DFT results

Crystal & Space group & Case & Functional & Remark & Result & expt. \\
\hline
Rb$_2$ZnAsH & P2$_1$/m & - & HSE06 hybrid DFT & - & theoretical widest gap in the density of states around E$_F$ 2.271 eV; theoretical ε(lowest unoccupied) − ε(highest occupied) 2.271 eV & - \\
magnesium cadmium indium oxide MgCdIn$_4$O$_8$ & R3m & neutral indium vacancy (VIn) (4-fold site), 28-atom supercell & HSE06 hybrid DFT & doubtful & theoretical widest gap in the density of states around E$_F$ 1.417 eV & - \\
Ga2Te5 & C2/m & - & HSE06+D3(BJ) & - & theoretical widest gap in the density of states around E$_F$ 0.841 eV; theoretical ε(lowest unoccupied) − ε(highest occupied) 0.841 eV & Ga2Te5 (I4/m): smallest direct gap = 1.36 eV (film, optical absorption corrected for scattering) \\
LaNbO$_4$ (lanthanum orthoniobate) & P2/c & neutral copper interstitial defect ($\mathrm{Cu_{i}}$), 24-atom supercell & mTASK & - & theoretical widest gap in the density of states around E$_F$ 1.903 eV; theoretical ε(lowest unoccupied) − ε(highest occupied) 0.592 eV & LaNbO4 (C2/c): optical gap = 4.35 eV (from a fit that allows for excitons, at an unstated temperature, by diffuse reflectance, on a powder) \\
Mo$_4$S$_5$Te$_3$ & Pm & neutral sulfur self-interstitial ($\mathrm{S_{i}}$), 24-atom supercell & rVV10 & - & theoretical widest gap in the density of states around E$_F$ 0.325 eV; theoretical ε(lowest unoccupied) − ε(highest occupied) 0.325 eV & - \\
Ca2HgBr6 & C2/m & - & HSE06+D3(BJ) & - & theoretical widest gap in the density of states around E$_F$ 3.045 eV; theoretical ε(lowest unoccupied) − ε(highest occupied) 3.045 eV & - \\
GeO$_2$ (germanium(IV) oxide) & Pnma & - & HSE06 hybrid DFT & - & theoretical widest gap in the density of states around E$_F$ 4.871 eV; theoretical ε(lowest unoccupied) − ε(highest occupied) 4.871 eV & GeO2 (rutile, P42/mnm): band gap = 4.68 eV \\
BiSO & I4/mmm & - & DD-RSH-CAM & - & theoretical widest gap in the density of states around E$_F$ 1.102 eV; theoretical ε(lowest unoccupied) − ε(highest occupied) 1.102 eV & - \\
CuSO$_3$ & C2/m & selenium at the oxygen position (SeO) (2-fold site), 1-in-18 replacement & HISS & doubtful & theoretical widest gap in the density of states around E$_F$ 3.123 eV & - \\
PH$_4$I & P4/nmm & germanium at the phosphorus position (GeP), 1-in-8 replacement & HSE06+D3(BJ) & - & theoretical widest gap in the density of states around E$_F$ 4.690 eV; theoretical ε(lowest unoccupied) − ε(highest occupied) 0.000 eV; M$_{tot}$ per cell 1 μ_B; largest single-site spin moment (m$_{max}$) 0.092 μ_B & - \\
Na3CoO2 & P42/mnm & - & r2SCAN meta-GGA & - & theoretical widest gap in the density of states around E$_F$ 0.992 eV; theoretical ε(lowest unoccupied) − ε(highest occupied) 0.992 eV & - \\
ZrTiSnS6 & - & Br substituting for S (site 1 of 2) in a sheet, 1 in 24 & HSE06 hybrid DFT & - & theoretical widest gap in the density of states around E$_F$ 1.068 eV; largest single-site spin moment (m$_{max}$) 0.212 μ_B & - \\
rubidium potassium iron oxide Rb$_4$K$_2$Fe$_2$O$_5$ & Cm & - & LDA+U & - & theoretical widest gap in the density of states around E$_F$ 1.400 eV; theoretical ε(lowest unoccupied) − ε(highest occupied) 1.400 eV & - \\
ScSbTe3 & Pnma & Y substituting for Sc, 25% Y & HSE06 hybrid DFT & - & theoretical widest gap in the density of states around E$_F$ 1.139 eV; theoretical ε(lowest unoccupied) − ε(highest occupied) 1.139 eV & - \\
Cd$_6$ZnS$_2$Se$_5$ & R3m & indium at the cadmium position (InCd) (site 1 of 6), 1-in-24 replacement & HSE06 hybrid DFT & - & theoretical widest gap in the density of states around E$_F$ 1.153 eV; theoretical ε(lowest unoccupied) − ε(highest occupied) 0.000 eV & - \\
lead titanium oxide Pb$_3$TiO$_5$ & P2$_1$ & lithium at the lead position (LiPb) (site 2 of 3), 1-in-12 replacement & DSH & - & theoretical widest gap in the density of states around E$_F$ 2.636 eV; theoretical ε(lowest unoccupied) − ε(highest occupied) 1.613 eV; M$_{tot}$ per cell 1 μ_B & - \\